RuHfCaSrO6 (F-43m, #216) was studied in PET-OMat-S (machine-learned potential), where its lowest ω_opt(Γ) (< 0 if imaginary) equals -167.6 cm-1. Within PET-OMAD-S (machine-learned potential), VInZn2As4 (I-4, #82) is found to have a lowest ω_opt(Γ) (< 0 if imaginary) of 56.05 cm-1. Within PBE+D3, AlGaAsSb (P3m1, #156) is found to have a volume of 26.5 Å³/atom. Within r²SCAN, Hf3Ge2 (P4/mbm) (-1% biaxial strain in the (110) plane) is found to have a cell parameter a of 7.106 angstrom, a unit cell dimension c of 3.665 angstrom, a theoretical density of 12.22 g/cm³, a mean distance to the closest neighbouring atom of 2.689 angstrom, a shortest Ge–neighbor distance in the first coordination shell of 2.600 angstrom and a longest center-to-vertex distance in the Ge coordination polyhedron of 2.834 angstrom. Measurements on unstrained Hf3Ge2 (U3Si2 type, P4/mbm) find a = 7.06, c = 3.72 Å. Pb9Fe2Cs (P6/mmm, #191) was studied in PBE, where its net spin moment equals 0.00 μB per atom. Within PBEsol, ZnCdMgO3 (P3m1, #156) (+2% biaxial strain in the (11-20) plane) is found to have a strain along the (11-20) plane normal of -1.651 %. Within PBEsol, Al4Ni3Pt (Pm, #6) (+2% uniaxial strain along [010]) is found to have a longest center-to-vertex distance in the Al coordination polyhedron of 2.952 angstrom and an average lateral strain of -0.565 %. Within SCAN, InAu (Pm-3m, #221) is found to have a theoretical band-gap energy of 0.00 eV. Experiment gives InAu (phase not stated) a band gap of 0 eV (a metal, no gap). Within PBE, NiLi2As2 (Cmcm, #63) is found to have a theoretical density of 4.390 g/cm³, a mean distance to the closest neighbouring atom of 2.527 angstrom, a cell parameter a of 5.393 angstrom, a unit cell dimension b of 12.72 angstrom, a unit cell dimension c of 4.906 angstrom and a mean first-shell distance ⟨R⟩ for the Li site of 3.075 angstrom. Within GFN1-xTB (tight binding), Nb2S3Se (P3m1, #156) (remark: doubtful: it relaxed to a cell whose proportions differ from the given one's by over 8%) is found to have a lowest ω_opt(Γ) (< 0 if imaginary) of -47.03 cm-1. SnGe2SiS5 (Cm, #8) was studied in r²SCAN, where its theoretical minimum direct band gap equals 1.320 eV. Within PBE, Sc2O3 (C2/m) (-3.6% uniaxial strain along [001]) is found to have a theoretical band-gap energy of 3.75 eV. Experimentally, unstrained Sc2O3 (bixbyite, Ia-3) has a band gap of 6.3 eV. Within revPBE, LiBiO3 (R-3) is found to have a second-order elastic constant C13 of 13.80 GPa, a second-order elastic constant C33 of 69.37 GPa, a second-order elastic constant C44 of 8.78 GPa, a Poisson's ratio (Voigt–Reuss–Hill average) of 0.332, a polycrystalline longitudinal sound velocity of 3.562 km s⁻¹ and a transverse elastic wave velocity in the polycrystal of 1.787 km s⁻¹. SnMgN2 (P3m1, #156) was studied in r²SCAN, where its second-order elastic constant C44 equals 53.77 GPa. AgOs2LiO6 (R32, #155) was studied in PBE, where its density of states N(E) averaged over approximately E_F ± 0.2 eV equals 0.605 states/eV per atom. Al2TaTi (Amm2, #38) was studied in optB88-vdW, where its theoretical band-gap energy equals 0.00 eV. AgMo (Cmmm, #65) (-1.2% uniaxial strain along [100]) was studied in PBEsol, where its longest center-to-vertex distance in the Ag coordination polyhedron equals 3.369 angstrom and its average lateral strain equals 0.634 %. AlGaY2P4 (Cm, #8) was studied in HSE06@PBE, where its theoretical minimum direct band gap equals 1.851 eV. Sb8Te9 (R-3m, #166) (-1% uniaxial strain along [11-20]) was studied in PBE+D3(BJ), where its unit cell dimension c equals 100.8 angstrom, its theoretical density equals 6.644 g/cm³, its mean distance to the closest neighbouring atom equals 3.015 angstrom, its shortest Te–neighbor distance in the first coordination shell equals 2.995 angstrom, its longest center-to-vertex distance in the Te coordination polyhedron equals 3.158 angstrom and its average lateral strain equals 0.344 %. Experimentally, unstrained Sb8Te9 (R-3m) has a = 4.274, c = 102.69 Å (293 K, diffraction). ThO2 (I41/amd, #141) was studied in PBEsol, where its volume equals 19.4 Å³/atom. In the lab, ThO2 (Fm-3m) shows a volume of 14.63 Å³/atom (diffraction). In5P2As3 (Imm2, #44) (+2% biaxial strain in the (010) plane) was studied in PBEsol, where its theoretical band-gap energy equals 0.00 eV. In experiments on In5P2As3 (alloy, F-43m), the band gap is 0.79 eV (film, 77 K, photoluminescence). rock-salt LaSb (Fm-3m) (+1% biaxial strain in the (001) plane) was studied in PBEsol, where its volume equals 34.1 Å³/atom. As measured, unstrained LaSb (Fm-3m) has a volume of 34.35 Å³/atom (diffraction). Within r2SCAN+rVV10, Sn2Li7 (Cmmm, #65) (+1.5% uniaxial strain along [010], other dimensions held) is found to have a density of states N(E) averaged over approximately E_F ± 0.4 eV of 0.146 states/eV per atom, an energy relative to the unstrained structure of 0.810 meV/atom and a uniaxial stress σ (positive in tension) of 0.994 GPa. Within PBEsol, ZrSr2GeO6 (Fm-3m, #225) (on the lattice of Sr2ZrSnO6) is found to have a theoretical minimum direct band gap of 3.348 eV.